r²SCAN gives ordered Ga₀.₂Al₀.₈N [Cm] an a-axis length of 10.31 angstrom, a unit cell dimension b of 3.108 angstrom and a unit cell dimension c of 7.616 angstrom.

r²SCAN predicts that F at the O position (F(O)) (site 1 of 8) in Al₁₀MgO₁₆ [R3m] (1/16 substitution) has an a-axis length of 5.723 angstrom, a unit cell dimension c of 27.25 angstrom, an average distance from the dopant site to its 4 nearest neighbors of 2.068 angstrom and a per-atom volume change ΔV/V_0 of 3.349 %.

r²SCAN predicts that Si at the B position (Si(B)) in RbBC₄N₄ [I4₁/a] (1/4 substitution) has an a-axis length of 7.215 angstrom, a unit cell dimension c of 14.60 angstrom, an average distance from the dopant site to its 4 nearest neighbors of 1.861 angstrom and a per-atom volume change ΔV/V_0 of 2.506 %.

r²SCAN predicts that Zr2Pt9Sn [P4/mmm] has an a-axis length of 4.021 angstrom and a unit cell dimension c of 12.09 angstrom.

r²SCAN predicts that La3AgSiSe7 [P63] has an a-axis length of 10.90 angstrom and a unit cell dimension c of 6.100 angstrom. Measurements on it find a = 10.576, c = 5.987 Å (diffraction).

GGA-PBEsol predicts that Pb at the Al position (Pb(Al)) (12-fold site) in Al₈Fe₄Hf [I4/mmm] (1/32 substitution) has an a-axis length of 8.537 angstrom, a unit cell dimension c of 4.942 angstrom, an average distance from the dopant site to its 12 nearest neighbors of 2.789 angstrom and a per-atom volume change ΔV/V_0 of 1.499 %.

r²SCAN gives Mn at the Mo position (Mn(Mo)) in majindeite (Mo₃Mg₂O₈) (1/6 substitution) (remark: doubtful: this method may have relaxed the cell to another structure than the given one) an a-axis length of 5.758 angstrom, a unit cell dimension c of 10.16 angstrom, an average distance from the dopant site to its 6 nearest neighbors of 1.944 angstrom and a per-atom volume change ΔV/V_0 of -1.778 %.

r2SCAN+D3(BJ) gives VMo₃S₄Te₄ [Pm] an a-axis length of 5.816 angstrom, a unit cell dimension b of 3.350 angstrom and a unit cell dimension c of 13.15 angstrom.